DFT results

LiS (dilithium disulfide) [F-43m, cubic] by BEEF-vdW → near-Fermi-level density of states (DOS, window half-width ≈ 0.2 eV) 1.603 states/eV per atom, Fermi velocity averaged over the Fermi surface 2.510 10⁵ m/s, E − E(P63/mmc) 592.1 meV atom⁻¹
Hf3Zr3Ta2N2 [Fmmm], on the lattice of Zr3Ti3Ta2N2 by vdW-DF3-opt2 → near-Fermi-level density of states (DOS, window half-width ≈ 0.2 eV) 0.638 states/eV per atom
D03 GaMn<sub>3</sub>, biaxially strained by +2% in the (111) plane by GGA-PBEsol → near-Fermi-level density of states (DOS, window half-width ≈ 0.2 eV) 1.079 states/eV per atom, Fermi velocity averaged over the Fermi surface 1.509 10⁵ m/s, largest on-site spin moment 2.765 μ_B, MCA energy (positive for easy-axis anisotropy) -0.010 meV atom⁻¹, magnetocrystalline anisotropy energy density (positive for an easy axis) -0.131 MJ/m³, orbital magnetic moment μ<sub>L</sub> of the most magnetic species 0.024 μ_B; vs measured: unstrained GaMn3 (D0_22, I4/mmm): magnetic anisotropy constant 1 MJ/m³ (298 K); unstrained GaMn3 (I4/mmm): ordered moment 2 μB (powder, for Mn, neutron diffraction)
Ga<sub>3</sub>CoSc<sub>3</sub>Ge<sub>2</sub> [P-62m, hexagonal] by GGA-PBEsol → near-Fermi-level density of states (DOS, window half-width ≈ 0.2 eV) 0.304 states/eV per atom, G<sub>VRH</sub> 76.76 GPa, polycrystalline Young's modulus (Hill) 186.2 GPa, C11 191.9 GPa, C12 60.23 GPa, C13 67.00 GPa
PbCuAg<sub>2</sub>Se<sub>4</sub> [I-4, tetragonal] by r²SCAN → near-Fermi-level density of states (DOS, window half-width ≈ 0.2 eV) 0.554 states/eV per atom
1T-silicon ditelluride [P-3m1, trigonal], uniaxial strain ε = -2.4% along [1-100] by rVV10 → near-Fermi-level density of states (DOS, window half-width ≈ 0.2 eV) 0.507 states/eV per atom, Fermi velocity averaged over the Fermi surface 5.106 10⁵ m/s, E(ε) − E(0) 3.185 meV atom⁻¹, tension-positive uniaxial stress -1.244 GPa
ZnLu<sub>2</sub>Si<sub>2</sub> [Immm, orthorhombic] by r²SCAN+SOC → near-Fermi-level density of states (DOS, window half-width ≈ 0.2 eV) 0.543 states/eV per atom
LaYFe2CSi2 [Cm] by r²SCAN+SOC → near-Fermi-level density of states (DOS, window half-width ≈ 0.2 eV) 0.413 states/eV per atom
Ga<sub>2</sub>RhHf<sub>6</sub> [P-62m, hexagonal] by r²SCAN → near-Fermi-level density of states (DOS, window half-width ≈ 0.2 eV) 0.922 states/eV per atom
AgSbTe<sub>2</sub> (silver antimony ditelluride) [Amm2, orthorhombic] by GGA-PBEsol → near-Fermi-level density of states (DOS, window half-width ≈ 0.2 eV) 0.429 states/eV per atom, Fermi velocity averaged over the Fermi surface 6.572 10⁵ m/s, G<sub>VRH</sub> 19.88 GPa, polycrystalline Young's modulus (Hill) 53.81 GPa, E − E(Cmmm) -6.74 meV atom⁻¹, Poisson's ratio (Voigt–Reuss–Hill average) 0.353
ScMnAu2 [P4/mmm], on the lattice of ScMnPt2 by r²SCAN → near-Fermi-level density of states (DOS, window half-width ≈ 0.2 eV) 0.609 states/eV per atom, Fermi velocity averaged over the Fermi surface 5.661 10⁵ m/s, spin polarization near E<sub>F</sub> -20.60 %, largest on-site spin moment 3.847 μ_B
Rh2Pd3 [R-3m], at 6 GPa by rSCAN → near-Fermi-level density of states (DOS, window half-width ≈ 0.2 eV) 1.644 states/eV per atom
Al<sub>3</sub>AuIn<sub>3</sub>Ge<sub>2</sub> [P-62m, hexagonal], biaxially strained by -2.4% in the (10-10) plane by r²SCAN+SOC → near-Fermi-level density of states (DOS, window half-width ≈ 0.2 eV) 0.317 states/eV per atom
ZnPd<sub>2</sub>Ag [Fm-3m, cubic], I4/mmm symmetry prior to optimization by r²SCAN+SOC → near-Fermi-level density of states (DOS, window half-width ≈ 0.2 eV) 0.192 states/eV per atom, Fermi velocity averaged over the Fermi surface 9.427 10⁵ m/s, E − E(Fm-3m) 0.11 meV atom⁻¹
BiFr<sub>3</sub> [P6<sub>3</sub>/mmc, hexagonal] by GGA-PBEsol → near-Fermi-level density of states (DOS, window half-width ≈ 0.2 eV) 0.569 states/eV per atom
Pu [Fm-3m] by DFT-LDA (remark: not the ground state) → near-Fermi-level density of states (DOS, window half-width ≈ 0.2 eV) 4.726 states/eV per atom, Fermi velocity averaged over the Fermi surface 2.061 10⁵ m/s, spin polarization near E<sub>F</sub> 66.99 %, largest on-site spin moment 3.631 μ_B
NiRu<sub>3</sub> [Pmm2, orthorhombic], biaxially strained by -1.5% in the (001) plane by rev-vdW-DF2 → near-Fermi-level density of states (DOS, window half-width ≈ 0.2 eV) 1.045 states/eV per atom, Fermi velocity averaged over the Fermi surface 3.389 10⁵ m/s, E(ε) − E(0) 11.16 meV atom⁻¹, avg. in-plane stress (+ = tension) -8.887 GPa
Ta<sub>2</sub>Zr<sub>2</sub>CN<sub>3</sub> [Imm2, orthorhombic] by r²SCAN-L → near-Fermi-level density of states (DOS, window half-width ≈ 0.2 eV) 0.458 states/eV per atom
SnZnMn<sub>6</sub>N<sub>2</sub> [P4/mmm, tetragonal], uniaxial strain ε = +1% along [100] by r²SCAN → near-Fermi-level density of states (DOS, window half-width ≈ 0.2 eV) 0.497 states/eV per atom, spin polarization near E<sub>F</sub> -47.29 %, largest on-site spin moment 3.531 μ_B, E(ε) − E(0) 0.724 meV atom⁻¹, tension-positive uniaxial stress 1.689 GPa
CuLi<sub>7</sub> [Fmmm, orthorhombic] by GGA-PBEsol → near-Fermi-level density of states (DOS, window half-width ≈ 0.2 eV) 0.442 states/eV per atom, G<sub>VRH</sub> 6.41 GPa, polycrystalline Young's modulus (Hill) 17.33 GPa, Poisson's ratio (Voigt–Reuss–Hill average) 0.352, polycrystalline longitudinal sound velocity 4.526 km/s, polycrystalline transverse sound velocity 2.164 km/s
CoRu<sub>5</sub>Nb<sub>2</sub> [Pmmm, orthorhombic] by r²SCAN → near-Fermi-level density of states (DOS, window half-width ≈ 0.2 eV) 1.047 states/eV per atom
Al<sub>5</sub>NiRu<sub>4</sub> [C2/m, monoclinic], uniaxial strain ε = -3% along [010] by r²SCAN → near-Fermi-level density of states (DOS, window half-width ≈ 0.2 eV) 0.441 states/eV per atom, E(ε) − E(0) 11.87 meV atom⁻¹, tension-positive uniaxial stress -9.755 GPa
Al<sub>2</sub>W<sub>2</sub>Ti [P4/mbm, tetragonal] by GGA-PBEsol → near-Fermi-level density of states (DOS, window half-width ≈ 0.2 eV) 0.368 states/eV per atom, G<sub>VRH</sub> 118.2 GPa, polycrystalline Young's modulus (Hill) 294.2 GPa, C11 320.1 GPa, C12 116.0 GPa, C13 134.6 GPa
InFe<sub>3</sub> [P6<sub>3</sub>/mmc, hexagonal] by GGA-PBEsol → near-Fermi-level density of states (DOS, window half-width ≈ 0.2 eV) 0.605 states/eV per atom, spin polarization near E<sub>F</sub> -38.22 %, largest on-site spin moment 2.248 μ_B